Calculated properties

Co₇Mn (P4/mmm), +2% isotropic strain within the (001) plane | GGA-PBEsol | atomic volume: 10.9 Å^3/atom
TeF4 (P212121) | DFT-LDA | me*: 1.16 m₀
MoSi₈Ti₃ (C222), -1% isotropic strain within the (001) plane | GGA-PBEsol | a-axis lattice constant: 4.674 Å | cell parameter along the b axis: 8.077 Å | c-axis length: 8.519 Å | ρ_calc: 4.794 g/cm3 | mean nearest-neighbour (NN) spacing: 2.508 Å | minimum first-shell distance around Si: 2.495 Å
CaN₈Si₆ (Imm2) | PBEsol+D3 | directionally averaged hole effective mass (harmonic mean): 1.475 m₀
InO₆ScZn₃ (R3m) | r²SCAN | calculated minimum vertical band gap: 1.472 eV
B₄Co₃Ni₅ (Amm2) | MACE-MPA-0 (machine-learned potential) | atomic volume: 8.8 Å^3/atom
quartz-type germanium(IV) oxide | rigid-ion Morse (force field) | atomic volume: 16.6 Å^3/atom; vs experiment: volume = 13.54 Å³/atom (298 K, diffraction)
CuScZn (Cmcm) | r2SCAN+rVV10 | atomic volume: 15.8 Å^3/atom
CMo₂N₂Ta (Cm), +0.8% isotropic strain within the (100) plane | GGA-PBEsol | a-axis lattice constant: 7.554 Å | cell parameter along the b axis: 2.922 Å | c-axis length: 5.785 Å | ρ_calc: 11.00 g/cm3 | mean nearest-neighbour (NN) spacing: 2.183 Å | minimum first-shell distance around C: 2.181 Å
Al₂BLa (P6₂22), under uniaxial strain of +2% in the [112̄0] direction | GGA-PBE | atomic volume: 18.9 Å^3/atom
AgS₂Y (R3̄m) | HSE06@PBE | calculated electronic band gap: 3.10 eV
ScGaN2 (P4/mmm), on the lattice of ScAlN2 | GGA-PBE | elastic modulus C44: 160.7 GPa
CaO₆SrTi₂ (P4/mmm) | DFT-LDA | calculated minimum vertical band gap: 1.824 eV
As₄BGaIn₂ (Pm) | SevenNet-0 (machine-learned potential) | atomic volume: 23.3 Å^3/atom
Au₄O₃S₃ (C2), +3% isotropic strain within the (001) plane | HSE06@PBE | calculated minimum vertical band gap: 1.446 eV
C₂Hf₂TaV (Cm) | r²SCAN | density of states within about 0.2 eV of the Fermi energy: 0.558 states/eV per atom
In3PAs2 (C2), C2 order with 50% unlike pairs | r²SCAN | calculated electronic band gap: 0.38 eV; vs experiment: In3PAs2 (alloy, F-43m): band gap = 0.7 eV (0 K, transmission edge and photoluminescence)
GeN₂OSi (P2₁), -2% isotropic strain within the (100) plane | GGA-PBE | atomic volume: 12.8 Å^3/atom
CuZr (Pm-3m), -1% uniaxial strain along [110] | r²SCAN | atomic volume: 17.2 Å^3/atom
Co₃Fe₂Mn (Cmmm) | r²SCAN (remark: doubtful) | density of states within about 0.2 eV of the Fermi energy: 0.183 states/eV per atom | spin polarization near the Fermi level: 58.99 %
NbRu (P4/mmm), at 20 GPa | GGA-PBE | mean carrier speed at the Fermi energy: 5.020 10⁵ m/s
cubic ZrO2 (Fm-3m), at 7.5 GPa | GGA-PBE | directionally averaged hole effective mass (harmonic mean): 0.707 m₀
GaAlN2 (P3m1), -2% biaxial strain in the (0001) plane | GW (G0W0 from PBE) | calculated minimum vertical band gap: 3.966 eV
C₅Ge₂Si₃ (P3m1), +3% isotropic strain within the (0001) plane | PET-OMat-S (machine-learned potential) | atomic volume: 11.8 Å^3/atom
C₄ErTi (Pmmm), keeping the ErHfC₄ lattice | GGA-PBEsol | magnetization M: 0.40 μ_B/atom
PtTi₂ (Fm3̄m) | MACE-MPA-0 (machine-learned potential) | Hill shear modulus: 25.40 GPa | Young's modulus E in the Hill approximation: 70.83 GPa | elastic modulus C11: 146.2 GPa | elastic modulus C12: 94.69 GPa | elastic modulus C44: 25.17 GPa
Ag3CuAu2Sn2 (Amm2) | GGA-PBEsol | ρ_calc: 11.98 g/cm3 | mean nearest-neighbour (NN) spacing: 2.838 Å | a-axis lattice constant: 4.720 Å | cell parameter along the b axis: 5.840 Å | c-axis length: 10.24 Å | ⟨dNN⟩ (Au site, 12-fold coordination): 2.925 Å
AlGaInN₃ (P3m1), under uniaxial strain of +1.2% in the [0001] direction | GGA-PBE | calculated electronic band gap: 0.75 eV
FeNi₆Os (C2/m), -3% isotropic strain within the (001) plane | GGA-PBE | a-axis lattice constant: 7.808 Å | cell parameter along the b axis: 3.447 Å | c-axis length: 7.306 Å | ρ_calc: 11.23 g/cm3 | mean nearest-neighbour (NN) spacing: 2.458 Å | minimum first-shell distance around Os: 2.473 Å
YScSi2O7 (C2/m), C2 order with 67% unlike pairs | GGA-PBEsol | atomic volume: 12.1 Å^3/atom
Ba₂O₆SnTi (Fm3̄m) | TPSS (remark: doubtful: it includes the strain energy of another functional's geometry) | formation energy from the elements: -2.76 eV atom⁻¹
In3Al3P2Sb4 (P3m1), at 0.5 GPa | r²SCAN | (V − V0)/V0: -0.889 %